Within DFT-r2SCAN, GdLuO₂Se in Cmce, #64 is found to have an atomic volume of 17.4 A^3/atom.

Within DFT-r2SCAN, RbLiMnO₂ in P3m1, #156 is found to have an atomic volume of 14.1 A^3/atom.

Within r²SCAN+rVV10, indium(I) chloride in R3m, #160 is found to have an atomic volume of 31.9 A^3/atom. When InCl (P213) is measured, the volume is 29.56 Å³/atom (diffraction).

Mg₂Ni₆BH in P6₃mc, #186 was studied in DFT-r2SCAN, where its atomic volume equals 10.4 A^3/atom.

Within DFT-r2SCAN, Cs2HgNi2S4 in Fmmm is found to have an atomic volume of 27.3 A^3/atom.

chromium dioxide in R3̄m, #166 was studied in r²SCAN+U, where its atomic volume equals 10.9 A^3/atom. Measurements on CrO2 (P42/mnm) find a volume of 9.50 Å³/atom (diffraction).

Cs3CoS3 in C2/c was studied in DFT-r2SCAN, where its atomic volume equals 36.8 A^3/atom.

LuB₂C₂ in Pbam, #55 was studied in DFT-PBEsol, where its atomic volume equals 9.7 A^3/atom. In experiments on LuB2C2 (P4/mbm), the volume is 9.76 Å³/atom (diffraction).